We ran r2SCAN+rVV10 on ZnN4H8Cl2 [C2/m] and found that its elastic constant C11 is 57.2 GPa, its elastic constant C12 is 21.4 GPa, its elastic constant C13 is 22.7 GPa, its elastic constant C22 is 46.7 GPa, its elastic constant C23 is 16.2 GPa and its elastic constant C33 is 82.2 GPa.

We ran r2SCAN+U+rVV10 on MnCl2·2H2O [C2/m] and found that its Vzz(Cl) is -3.68 ×10²¹ V/m², its electric field gradient asymmetry η at the chlorine nucleus is 0.89, its magnitude of CQ(Cl) is 7.28 MHz and its maximum chlorine nuclear quadrupole resonance (NQR) frequency is 4.09 MHz.

We ran r²SCAN on ZnIn2SnF6 [R-3] and found that its B0 is 48 GPa.

When As2Se3 [P-3m1, #164] is calculated with HSE06, the theoretical Eg^dir is 0.89 eV and the bandgap calculated with spin–orbit coupling (SOC) is 0.82 eV. In experiments on As2Se3 (P21/c), the band gap is 1.99 eV (single crystal, 10 K, electroabsorption). In experiments on As2Se3 (phase not stated), the smallest direct gap is 2.0 eV (single crystal, 300 K, optical absorption).

When NiV2Se4 [P-3m1, #164] is calculated with r2SCAN+rVV10, the mh (∥ ab) is 0.35 m_e.

We ran r2SCAN+U+rVV10 on FeAuBrCl3 [P1, #1] and found that its theoretical energy gap is 1.6 eV.

We ran r²SCAN on RbCoTaS3 [P21/m, #11] and found that its formation enthalpy is -1.1 eV per atom.

When CaMg2Pd [Cmcm, #63] is calculated with r²SCAN, the ε1 at 633 nm is -13 and the imaginary permittivity ε″ at 633 nm is 6.8.

When La2Ir4InSi3 [P-4m2, #115] is calculated with r²SCAN, the magnitude of CQ(In) is 110 MHz and the maximum indium nuclear quadrupole resonance (NQR) frequency is 18.3 MHz.

When Y4PdPt5 [C2/m, #12] is calculated with r²SCAN, the elastic constant C11 is 158 GPa, the elastic constant C12 is 111 GPa, the elastic constant C13 is 80.1 GPa, the elastic constant C22 is 185 GPa, the elastic constant C23 is 112 GPa and the elastic constant C33 is 208 GPa.

When Cs3WCl2F6 [C2/m] is calculated with r2SCAN+U, the net magnetic moment μ is 0.1 μ_B/atom.

When Ta5Ga4 [P63/mcm, #193] is calculated with r²SCAN, the mean imaginary part of the interband dielectric function from 800 to 2500 nm is 38.

When BaIr2Zn2 [I4/mmm, #139] is calculated with r²SCAN, the average atomic basin volume of barium from Bader analysis is 23.1 Å^3, the average atomic basin volume of iridium from Bader analysis is 24.5 Å^3 and the average atomic basin volume of zinc from Bader analysis is 14.2 Å^3.

When C32H32ClN4O4Ru2 [I-4, #82] is calculated with r2SCAN+rVV10 shifted to the HSE06 gap, the refractive index at 589 nm (E ⊥ c) is 1.93 and the index of refraction along c at a wavelength of 589 nm is 2.18.

We ran r²SCAN on YCr4Fe8 [I4/mmm, #139] and found that its Y 4d PDOS at EF (states/eV/Y atom) is 0.42, its Cr 3d PDOS at EF (states/eV/Cr atom) is 0.96 and its Fe 3d PDOS at EF (states/eV/Fe atom) is 0.51.

We ran r2SCAN+rVV10 on Ba2AgSb2 [C2/m] and found that its formation enthalpy is -1.0 eV per atom.